DFT results

intermetallic MgAg$_{2}$ in Cmcm, neutral Ag vacancy defect, 36-atom cell | DFT (LDA) | density of states within about 0.4 eV of the Fermi level 0.322 states/eV per atom
ordered AlP$_{0.5}$As$_{0.5}$ in R3m, (11$\bar{2}$0) surface, 13.9 Å film | DFT-PBEsol | ionization energy 5.47 eV
IrPtSi$_{2}$ (iridium platinum silicide) in P2$_{1}$/m, (001) surface, 6.1 Å film | MACE-MPA-0 (machine-learned potential) | surface energy 1.62 J/m²
TiTaO$_{4}$ (titanium tantalum oxide) in Cmmm, Bi-for-Ta substitution, under -1% of biaxial strain in the (100) plane ({110} on the underlying tetragonal axes), 1 in 4 | MACE-MPA-0 (machine-learned potential) | substitution energy 4.47 eV
intermetallic Ti$_{2}$MnBe in Fm$\bar{3}$m | DFT-PBE | density of states within about 0.4 eV of the Fermi level 0.636 states/eV per atom
CuAlSnO$_{4}$ (copper aluminum tin oxide) in Imma | DFT-PBEsol | density 5.838 g/cm³ | mean distance to the nearest neighbour 1.965 Å | lattice constant a 5.800 Å | lattice constant b 5.970 Å | lattice constant c 8.977 Å | mean distance from Al to its 6 nearest neighbours 1.952 Å
HfZr2S6, sheet | DFT-r2SCAN | electron affinity 5.23 eV
rhombohedral GeSe in R3m, sheet, 2 layers | HSE06@PBE | theoretical smallest direct gap 2.085 eV; vs experimental value: GeSe (Pnma): smallest direct gap = 1.52 eV (nanostructure, 4 layers, diffuse reflectance)
orthorhombic Ti$_{3}$Sn | DFT-PBE (remark: doubtful: it includes the strain energy of another functional's geometry) | formation energy -0.29 eV per atom
pyrolusite (manganese dioxide) | DFT (LDA) | density of states within about 0.4 eV of the Fermi level 0.276 states/eV per atom | largest spin moment on one atom 2.582 μB; vs experimental value: ordered moment = 2.34 μB (for Mn)
ordered W$_{0.5}$Mo$_{0.5}$SSe in P$\bar{6}$m2, neutral Se antisite on the S site, 24-atom cell | LAK | theoretical widest gap near the Fermi level 0.981 eV | theoretical gap between filled and empty levels 0.981 eV; vs experimental value: W0.5Mo0.5SSe (alloy, P63/mmc): optical gap = 1.74 eV (nanostructure, UV-Vis absorbance)
In$_{5}$GaAs$_{6}$ (indium gallium arsenide) in Cm | DFT-PBE | shortest distance between two atoms 2.519 Å
ZrSiC$_{2}$ in P6$_{3}$mc, (10$\bar{1}$0) surface, 11.4 Å film | DFT (LDA) | electron affinity 3.28 eV
ordered Zr$_{0.5}$Ti$_{0.5}$PdSi$_{2}$ in Pm | DFT-PBE | density of states within about 0.4 eV of the Fermi level 0.373 states/eV per atom
ordered Sc$_{0.75}$Al$_{0.25}$N in P$\bar{4}$3m, neutral Al antisite on the Sc site, 32-atom cell | DFT-HSE06 | theoretical widest gap near the Fermi level 3.702 eV | theoretical gap between filled and empty levels 3.702 eV
ordered Hf$_{0.25}$Ti$_{0.75}$O$_{2}$ in C222 | DFT-PBE (remark: doubtful: it includes the strain energy of another functional's geometry) | energy of mixing from TiO2 and HfO2 in the I41/amd structure 11.06 meV/atom
ordered In$_{0.5}$Ga$_{0.5}$Sb in Pmn2$_{1}$, (100) surface, 4.4 Å film | PET-OMat-S (machine-learned potential) | surface energy 0.31 J/m²
Bi$_{3}$AsSb$_{4}$Se$_{6}$Te$_{6}$ in Pm | r2SCAN+rVV10 | hole mass (harmonic mean over directions) 0.374 m_e
1T'-TaTe2 in C2/m, sheet, 2 layers | r2SCAN+D3(BJ) | work function 4.86 eV
ordered Mg$_{0.5}$Hg$_{0.5}$Se$_{0.5}$Te$_{0.5}$ in R3m, neutral Se vacancy defect, 28-atom cell, from the pure elements | DFT-r2SCAN (remark: doubtful: it includes the strain energy of another functional's geometry) | formation energy 2.44 eV
intermetallic IrMn in P4/mmm, (110) surface, 3.7 Å film | DFT (LDA) | density of states within about 0.2 eV of the Fermi level 1.450 states/eV per atom | spin polarisation near the Fermi level 12.94 %
pyrite-type palladium diselenide, (100) surface, 9.5 Å film | PW91 | work function 4.80 eV; vs experimental value: PdSe2 (puckered pentagonal layered, Pbca): work function = 4.88 eV (film, 20 layers, Kelvin probe force microscopy)
CaZn$_{2}$As$_{2}$ (calcium zinc arsenide) in P$\bar{3}$m1, (11$\bar{2}$0) surface, 8.4 Å film | revPBE+D3(BJ) | electron affinity 2.71 eV
ordered Sr$_{0.5}$Ca$_{0.5}$S$_{0.5}$Te$_{0.5}$ in R3m, (11$\bar{2}$0) surface, 4.4 Å film | PBE0@PBE | ionization energy 5.68 eV